Simulation summary

Formula & Symmetry & Case & measured & Method & Remark & Cell volume per atom [Å3/atom] \\
\hline
triclinic SrAg$_{2}$SnS$_{3}$Se & P1 & uniaxial strain ∥ [010]: -0.75% & - & DFT-PBEsol & - & 23.7 \\
orthorhombic Y$_{8}$AsPS$_{4}$ & Amm2 & - & - & MACE-MPA-0 (machine-learned potential) & - & 23.4 \\
monoclinic Pb$_{2}$Sn$_{2}$SeTe$_{3}$ & C2/m & - & - & DFT-r2SCAN & - & 32.2 \\
tetragonal RuAuCd$_{2}$In$_{2}$ & P4/mmm & - & - & DFT-r2SCAN & - & 22.3 \\
MnAlO3 & R-3 & - & - & DFT-r2SCAN & not the ground state & 9.3 \\
tetragonal GdNiO$_{2}$ & P4/mmm & at a pressure of 4 GPa & - & PET-OMat-S (machine-learned potential) & - & 11.9 \\
cubic BaCaHf$_{2}$O$_{6}$ & Fm-3m & - & - & r2SCAN+rVV10 & - & 14.0 \\
tetragonal AgCu$_{2}$GaTe$_{4}$ & I-42m & biaxially strained by +2% in the (001) plane & - & DFT-PBEsol & - & 27.0 \\
Rb2Al2BiAsH2 & Pm & - & - & DFT-HSE06 & - & 26.1 \\
tetragonal WCrO$_{6}$ & P4/nmm & - & - & DFT (LDA) & - & 13.1 \\
trigonal HfTiBr$_{6}$ & P-31m & biaxially strained by +4.5% in the (11-20) plane & - & r2SCAN+D3(BJ) & - & 31.5 \\
tetragonal KGaPbS$_{4}$ & I-4 & - & - & DFT-PBEsol & - & 29.1 \\
ZrTaNb & P3m1 & - & - & MACE-MPA-0 (machine-learned potential) & - & 19.8 \\
Sc5HfN5 & C2/m & at 3 GPa & - & DFT-PBEsol & - & 12.1 \\
cubic K$_{4}$Ta$_{3}$NbO$_{12}$ & Im-3m & - & - & DFT-PBEsol & - & 12.7 \\
cubic CsLi$_{3}$Ta$_{4}$S$_{12}$ & Im-3 & - & - & DFT-r2SCAN & - & 19.9 \\
trigonal CaBi$_{2}$O$_{6}$ & P-31m & biaxially strained by +0.5% in the (10-10) plane & - & DFT-HSE06 & - & 14.8 \\
monoclinic SnZrSe$_{2}$Te$_{2}$ & C2/m & - & - & r2SCAN+D3(BJ) & doubtful: it relaxed to a cell whose proportions differ from the given one's by over 8% & 29.7 \\
CrB-type YGe & - & - & - & r2SCAN+SOC & - & 22.7 \\
orthorhombic lithium tantalate & Pnma & at a pressure of 6 GPa & LiTaO3 (R3c) at ambient pressure: volume 10.56 Å³/atom (diffraction) & DFT-PBEsol & - & 9.0 \\
orthorhombic Pd$_{5}$Zn$_{3}$ & Cmmm & biaxially strained by -3% in the (010) plane & - & DFT-PBEsol & - & 13.6 \\
cubic HfPdAuAl & F-43m & - & - & MACE-MPA-0 (machine-learned potential) & - & 17.3 \\
Ga3AlBAs5 & R3m & - & - & DFT (LDA) & - & 20.5 \\
cubic Rh$_{4}$Ni$_{3}$PtGe$_{4}$ & P-43m & at a pressure of 12 GPa & - & PET-OMAD-S (machine-learned potential) & - & 13.7 \\